| Formula | Space group | Case | experiment | Functional | Result |
|---|---|---|---|---|---|
| TiNi₃H₄ | Pm-3m | - | - | r2SCAN meta-GGA | enthalpy of formation -0.1 eV per atom |
| Hg2Ge2O5 | C2 | - | - | r2SCAN with independent particles and HSE06's gap | IPA optical dielectric constant 3.83; Abbe value 17.8; spread in the absorption edge across light polarizations 0.28 eV; abs. coeff. (589 nm) 0.00 per μm |
| LiHg₂AsI₂ | I-42d | - | - | r2SCAN+rVV10 | magnetic moment per atom 0.0 μB per atom |
| thorium diantimonide (ThSb₂) | P4/nmm | - | - | phonons alone in PBEsol, at 300 K | electronic mean free path ℓ at T = 300 K 11.7 nm |
| LuHfC₂ | R-3m | - | - | r2SCAN meta-GGA | enthalpy of formation -0.7 eV per atom |
| RbTlSe | P4/nmm | - | - | r2SCAN+rVV10 | magnetic moment per atom 0.0 μB per atom |
| RbNbBr₆ | F-43m | - | - | HSE06 hybrid DFT | calculated smallest valence-to-conduction band separation at the same k-point 2.23 eV |
| La₄P₃Se | Pm-3m | - | - | r2SCAN meta-GGA | resistivity ρ at 300 K 26 uOhm cm |
| SrPt3As | P4mm | - | - | r2SCAN meta-GGA | enthalpy of formation -0.8 eV per atom |
| Ti3PdPt2Ge3 | P3m1 | - | - | r2SCAN+rVV10 | magnetic moment per atom 0.0 μB per atom |
| MgBCH | Pmn21 | pair: B C | - | PET-MAD scaled to r2SCAN, in a cluster expansion on structures that the potential relaxed and DFT didn't | degree of antisite disorder at T = 1000 K from an ML-potential cluster expansion rescaled to DFT 0.0 %; ordering energy ΔE_ord (CE of a machine-learned interatomic potential, with scaling to DFT) 210 meV/atom |
| AlSiS₄ | I-4 | - | - | r2SCAN meta-GGA | mean atomic volume 22 Å^3/atom |
| PtHgCd | Pmmm | - | - | r2SCAN meta-GGA | enthalpy of formation -0.2 eV per atom |
| TiGeO₄ | Pmn2₁ | temperature: 300 | - | Boltzmann equation in PET-MAD (on a structure that the potential relaxed and DFT didn't) | κ-weighted median phonon MFP (MLIP, BTE, 300 K) 10.0 nm |
| GaAlTeO₆ | P4₂nm | - | - | HSE06 hybrid DFT | calculated smallest valence-to-conduction band separation at the same k-point 3.84 eV; theoretical density 5.94 g cm⁻³; E_hull (compound itself excluded from the hull) 3 meV/atom |
| NaCuCO3 | P21/m | - | - | an independent-particle absorption spectrum (r2SCAN+rVV10, shifted to HSE06's gap) | optical birefringence at 589 nm 0.358; n(589 nm) 1.93; calculated energy of the absorption threshold above the fundamental gap 0.48 eV |
| bismuth manganite (BiMnO₃) | R3c | - | BiMnO3 (monoclinic distorted perovskite, C2/c): saturation moment per atom 0.72 μB (ceramic, 5 K, magnetometry) | r2SCAN+rVV10 | magnetic moment per atom 0.8 μB per atom |
| TiOF2 | P3121 | - | - | r2SCAN meta-GGA | high-frequency dielectric constant 3.42; min. optical phonon freq. 99 1/cm; highest zone-centre phonon wavenumber with the longitudinal-optical (LO) correction 1010 1/cm; maximum refractive index n over all polarization directions 1.97; largest principal value of Z*(Ti) 6.91 e |
| RbLiS | P4/nmm | - | volume 23.67 Å³/atom (diffraction) | r2SCAN+rVV10 | mean atomic volume 23 Å^3/atom |
| BaNiF6 | R-3 | - | - | r2SCAN meta-GGA | calculated band gap 2.3 eV |
| bismuth tantalate (BiTaO₄) | C222₁ | - | BiTaO4 (P-1): band gap 2.77 eV (powder, UV-visible diffuse reflectance) | HSE06 hybrid DFT | calculated smallest valence-to-conduction band separation at the same k-point 4.87 eV |
| TlAsO3 | R-3 | - | - | HSE06 hybrid DFT | calculated band gap 4.2 eV |
| CaIn₂Te₃ | Immm | - | - | r2SCAN+rVV10 | mean atomic volume 31 Å^3/atom |
| ScSe | P63/mmc | - | - | r2SCAN meta-GGA | theoretical density 4.98 g cm⁻³; E_hull (compound itself excluded from the hull) 26 meV/atom; cohesive energy Ec 5.09 eV per atom; total density of states (TDOS) at EF 0.58 per eV per atom |